DFT results

RbNaPH [P3m1] by HSE06 → calculated smallest valence-to-conduction band gap at the same k-point 2.044 eV, directional harmonic mean hole mass ⟨1/mh*⟩⁻¹ 1.112 m₀
silicon phosphide (SiP) [R-3m], under 3 GPa by HSE06+D3(BJ) → cell volume per atom 18.1 A^3/atom [expt.: SiP (Cmc21) at ambient pressure: volume 20.64 Å³/atom (293 K, diffraction)]
Cd2MgSe3 [Imm2] by PET-OMat-S (machine-learned potential) (remark: without LO-TO splitting) → highest-frequency Γ mode without LO–TO splitting 267 cm⁻¹
YTlSSe [P-6m2] by PET-MAD-S 1.6 (machine-learned potential) → elastic constant C44 20.86 GPa, Hill-averaged Poisson ratio 0.257, isotropic aggregate VP 3.517 km s⁻¹, isotropic aggregate VS 2.012 km s⁻¹, elastic Debye temperature θD 220.0 K
ZrCu2Ni2Ga [Imm2] by PBEsol → cell volume per atom 13.0 A^3/atom
HfTa2 [P-62m] by r2SCAN+rVV10 (remark: doubtful: it includes the strain energy of another functional's geometry) → formation energy per atom 0.28 eV/atom
SrAs2Se4 [P1] by optB88-vdW → formation energy per atom -0.64 eV/atom
LaZnSi [P63/mmc] by PBEsol → bulk modulus B0 84 GPa